DFT results

Formula	Space group	Case	Theory	Mean atomic volume [Å³ per atom]	experiment
Cs2AgRhCl6	P-3m1	-	PBEsol	28.6	-
Al2SSe2	Imm2	-	r2SCAN	24.4	-
SiSSe	P21/c	-	rVV10	25.3	-
MgSc2Pt2	Immm	-	r2SCAN	18.8	-
RbNa2TaSe4	I-42m	-	PBEsol	31.0	-
WSCl4	P-1	-	r2SCAN+D3(BJ)-ATM	26.3	volume 26.27 Å³/atom (diffraction)
Cd2Mg3S2Te3	R3m	-	AM05	29.8	-
ZrTa5Al3C3	Cm	-	r2SCAN+SOC	14.7	-
wurtzite InN	P63mc	+3% uniaxial strain along [1-100]	PBEsol+D3	15.8	unstrained InN (P63mc): volume 15.39 Å³/atom (diffraction)
CuSc2AsS2	I-4m2	-	r2SCAN	23.1	-
Zr2TiSSe5	Cm	0.5 GPa	rVV10	24.1	-
InBSb2	P-4m2	+0.8% uniaxial strain along [001]	LDA	24.5	-
AlGaS3	Cc	-	WC	21.3	-
WMoCuAl9	P312	-	MACE-MPA-0 (machine-learned potential)	14.8	-
NbCdGa2	P4/mmm	-	HSE06	17.1	-
ZrW3Ge2	I4mm	-	PBEsol	16.8	-
C54 TiGe2	Fddd	+0.5% biaxial strain in the (001) plane	PET-MAD-S 1.6 (machine-learned potential)	16.1	unstrained TiGe2 (Fddd): volume 15.97 Å³/atom (diffraction)
Mo3SSe4Te	Cm	ε_biax = -2.4% in the (100) plane	r2SCAN+D3(BJ)	20.4	-
SrCaAlNbO6	F-43m	-	AM05	11.5	-
CdZn3S3Te	P3m1	-1.5% strain applied along the [1-100] axis	HSE06	23.4	-
Si6Sn2CGe3	Fmm2	-	HSE12s	21.5	-
InGa2AlAs4	Amm2	-3% uniaxial strain along [100]	r2SCAN	23.8	-
VTiCN	R3m	at 7.5 GPa	LDA	8.7	-
Ti3CuB4	Pmmm	-	PBEsol	9.7	-
ZrHf2O6	Cm	-	MACE-MPA-0 (machine-learned potential)	13.4	-
TiNiPd2	P4/mmm	-	vdW-DF2	15.2	-
BaCdO2	Pnma	-	SCAN+rVV10	16.7	volume 16.86 Å³/atom (diffraction)
NiAs-type PtSn	-	-	PBEsol	20.0	volume 19.78 Å³/atom (diffraction)
ordered GaAs0.25P0.75	I-42m	-	HSE06	21.0	-
LaSc2Zn	P4/mmm	-	MS-PBEl	24.9	-
Pt5Cu	P4/mmm	-	PBEsol	14.4	-
ordered Ti0.5Zr0.5Mo2	F-43m	-	HSE06	17.3	-